PBEsol run on monoclinic BaBeSiO4 (Cm, No. 8) finished: volume = 13.6 Å³/atom
LDA run on orthorhombic S (Cmme, No. 67), at 1 gigapascals finished: volume = 20.6 Å³/atom; vs observed: S (Fddd) at ambient pressure: volume = 25.76 Å³/atom (298 K, diffraction)
SevenNet-0 (machine-learned potential) run on orthorhombic LaCo2As2 (Fmmm, No. 69) finished: volume = 17.4 Å³/atom; vs observed: LaCo2As2 (I4/mmm): volume = 17.21 Å³/atom (298 K, diffraction)
AM05 run on tetragonal Na2TlPSe4 (I-42m, No. 121), at 4 gigapascals finished: volume = 24.7 Å³/atom